DFT results

MS2 gives wurtzite beryllia (P6$_{3}$mc) a calculated electronic band gap of 8.21 eV. As measured, it has a band gap of 10.6 eV (wurtzite).
hybrid DFT (HSE06) gives Ti3WCu2 (P4/mmm) a calculated electronic band gap of 0.00 eV.
DFT (PBEsol) gives tetragonal Ti$_{2}$VRh (P4/mmm) a calculated electronic band gap of 0.00 eV.
r²SCAN+rVV10 predicts that MgAl2S4 (R-3m) has a calculated electronic band gap of 2.44 eV. Experimentally, MgAl2S4 (Pnma) has an optical gap of 4.33 eV (at 13 K, by optical absorption, on a single crystal).
hybrid DFT (HSE06) gives cubic LaSc$_{3}$S$_{4}$ (Pm-3m) a calculated electronic band gap of 0.00 eV.
LAK predicts that SnSe3 (P4/mmm) has a calculated electronic band gap of 0.00 eV.
TASK gives rhombohedral Na$_{2}$LiAg$_{3}$C$_{6}$ (R32) (+1.5% strain applied along the [11-20] axis) a calculated electronic band gap of 3.13 eV.
revPBE0 predicts that trigonal KScMnCl$_{6}$ (P312) has a calculated electronic band gap of 5.54 eV.
HSE06+D3(BJ) gives orthorhombic nitrosyl fluoride (NOF) (P2$_{1}$2$_{1}$2$_{1}$) (at p = 4.5 GPa) (remark: doubtful: the cells may differ in a second way, such as a distortion that only some of them made, so their differences needn't come from the stated change) a calculated electronic band gap of 4.37 eV.
GW (G₀W₀@HSE06) gives cubic Rb₃KCs₄Te₄ (No. 215) a calculated electronic band gap of 3.37 eV.
DFT (r2SCAN) gives Sc7AlN8 (P4/mmm) a calculated electronic band gap of 0.37 eV.
hybrid DFT (HSE06) gives EuLa2Ga3 (P4/mmm) a calculated electronic band gap of 0.00 eV.
hybrid DFT (HSE06) predicts that orthorhombic AgAuSn$_{8}$ (C222) (+2% biaxial (100) strain at constant perpendicular cell length) has a calculated electronic band gap of 0.00 eV.
hybrid DFT (HSE06) predicts that orthorhombic Pb$_{2}$CdSeTe$_{2}$ (Imm2) has a calculated electronic band gap of 0.19 eV.
hybrid DFT (HSE06) predicts that monoclinic Mg$_{2}$ZnHg$_{3}$Se$_{3}$Te$_{3}$ (Cm) has a calculated electronic band gap of 0.84 eV.
N12 predicts that tetragonal PdPtAgZn (I4/mmm) has a calculated electronic band gap of 0.00 eV.
r²SCAN+rVV10 predicts that trigonal Sn$_{3}$PtS$_{6}$Se$_{2}$ (P3m1) (+2.4% strain applied along the [11-20] axis) has a calculated electronic band gap of 0.30 eV.
hybrid DFT (HSE06) predicts that monoclinic AuAg$_{4}$In (Pm) has a calculated electronic band gap of 0.00 eV.
DFT (PBEsol) gives L12 VPd$_{3}$ ((111) biaxial strain, ε = +1.6%) (remark: not the ground state) a calculated electronic band gap of 0.00 eV.
rev-vdW-DF2 predicts that orthorhombic Ga$_{2}$Al$_{2}$P$_{3}$As (Fmm2) has a calculated electronic band gap of 1.43 eV.
DFT (r2SCAN) predicts that orthorhombic ScAlN$_{2}$ (Pmmm) has a calculated electronic band gap of 1.05 eV.
HSE12s predicts that orthorhombic Ta$_{2}$V$_{3}$ (Fmmm) (at p = 12 GPa) has a calculated electronic band gap of 0.00 eV.
hybrid DFT (HSE06) gives trigonal strontium phosphide (Sr$_{3}$P$_{2}$) (P-3m1) a calculated electronic band gap of 1.18 eV.
rev-vdW-DF2 gives monoclinic AgAu$_{2}$TeSe$_{3}$I (Cm) (+3% strain applied along the [001] axis) (remark: doubtful: it relaxed to a cell whose proportions differ from the given one's by over 8%) a calculated electronic band gap of 0.49 eV.